| Formula | Symmetry | Case | observed | Method | Remark | Result |
|---|---|---|---|---|---|---|
| In3Sn | I4/mmm | - | - | RPBE | doubtful: the k-mesh, or the interpolation on it, may be too coarse | density of states within about 0.4 eV of the Fermi energy 0.461 states/eV per atom |
| rhombohedral ZnK4As2 | R-3m, no. 166 | - | - | PET-OMAD-S (machine-learned potential) | - | bulk modulus 15 GPa |
| ScAl2N3 | P3m1 | +2% uniaxial strain along [0001] | - | PBEsol | - | cell volume per atom 11.8 Å3/atom |
| cubic KF | Fm-3m, no. 225 | +3% (001) biaxial strain, out-of-plane dimension fixed | unstrained KF (rock-salt, Fm-3m): band gap 11.0 eV (approximate) | WC | - | calculated band gap 5.96 eV |
| AlB2-type NbB2 | P6/mmm, no. 191 | 6 GPa | - | PBEsol | - | density of states within about 0.2 eV of the Fermi energy 0.330 states/eV per atom; Fermi velocity averaged over the Fermi surface 8.424 10⁵ m/s; Drude ħω_p (rms average over x, y and z) 8.660 eV; basal-plane Drude plasma energy ħω_p 8.494 eV; Drude plasma frequency for light polarized along c 8.984 eV; ⟨ρλ⟩ (orientational average) 5.960 10⁻¹⁶ Ω m² |
| rock-salt SrS | - | +4.5% (111) biaxial strain, out-of-plane dimension fixed | - | PBEsol | - | nearest-neighbor distance averaged over all atoms 3.074 Å; shortest S–X distance (X in the first shell) 3.074 Å; distance from S to its farthest first-shell neighbor 3.074 Å |
| cubic AgMo3 | Pm-3m, no. 221 | - | - | PBE+SOC | - | formation enthalpy 0.41 eV per atom |
| cubic ZnHgAs | F-43m, no. 216 | - | - | r2SCAN | - | calculated band gap 0.00 eV |
| cubic ordered SrTe0.25S0.75 | Pm-3m, no. 221 | - | - | PBE+D3(BJ) | - | effective mass of electrons 0.37 m0 |
| RuIrCuAg | P4mm | - | - | PBEsol | - | ρλ perpendicular to the c-axis 8.192 10⁻¹⁶ Ω m²; ρ × λ parallel to the c axis 16.64 10⁻¹⁶ Ω m²; Poisson's ratio from the Hill-averaged bulk and shear moduli 0.289; polycrystalline P-wave velocity 5.063 km/s; isotropic aggregate VS 2.759 km/s; ΘD (elastic) 381.0 K |
| cubic ZnSe | - | +1% isotropic strain within the (001) plane | unstrained ZnSe (F-43m): volume 22.55 Å³/atom (diffraction) | PBE | - | cell volume per atom 23.8 Å3/atom |
| ZB GaAs | - | under uniaxial strain of -1.5% in the [110] direction | unstrained GaAs (F-43m): volume 22.59 Å³/atom (diffraction) | Tersoff (force field) | - | cell volume per atom 22.4 Å3/atom |
| galena (PbS) | Fm-3m | started as rocksalt | formation enthalpy -100.4 kJ/mol (298 K) | PET-OMAD-S (machine-learned potential) | - | formation enthalpy -0.55 eV per atom |
| Zr2VCN2 | I4mm | - | - | PET-OMAD-S (machine-learned potential) | without LO-TO splitting | maximum zone-center phonon frequency (no LO-TO splitting) 670 cm-1 |
| trigonal HfSiC2 | P3m1, no. 156 | - | - | TPSS | - | formation enthalpy -0.15 eV per atom |
| trigonal MoAgIrRu | P3m1, no. 156 | - | - | LDA | - | formation enthalpy 0.16 eV per atom |
| rock-salt LiF | - | 1.5 GPa | LiF (Fm-3m) at ambient pressure: volume 8.17 Å³/atom (diffraction) | r2SCAN | - | cell volume per atom 7.7 Å3/atom |
| TaSi2C3 | I-4m2 | - | - | PET-OMAD-S (machine-learned potential) | - | elastic constant C44 66.07 GPa; Poisson's ratio from the Hill-averaged bulk and shear moduli 0.326; polycrystalline P-wave velocity 6.957 km/s; isotropic aggregate VS 3.538 km/s; ΘD (elastic) 521.5 K |
| B1 ZrN | - | -2.25% isotropic strain within the (001) plane | unstrained ZrN (cubic (A1), Fm-3m): resistivity 13.6 μΩ cm | PBEsol | - | bulk resistivity at room temperature 9.9 μΩ-cm |
| B1 SiC | - | - | - | PET-OMAD-S (machine-learned potential) | - | energy relative to the P63mc (form 1) phase 658.1 meV atom⁻¹ |
| Cd2BeSe3 | I-4m2 | - | - | mBJ | - | reciprocal of the direction-averaged inverse hole effective mass 0.430 m0 |
| AlH3 | R-3c | - | optical gap 3.72 eV (powder, UV-vis diffuse reflectance absorption edge) | PBE0 | - | calculated band gap 4.44 eV |
| rhombohedral ordered Sc0.5In0.5N | R-3m, no. 166 | - | - | PW91 | - | calculated direct band gap 2.618 eV |
| tetragonal CuRhRuNb | P4mm, no. 99 | - | - | PBE | - | density of states within about 0.2 eV of the Fermi energy 0.447 states/eV per atom; Fermi velocity averaged over the Fermi surface 3.971 10⁵ m/s |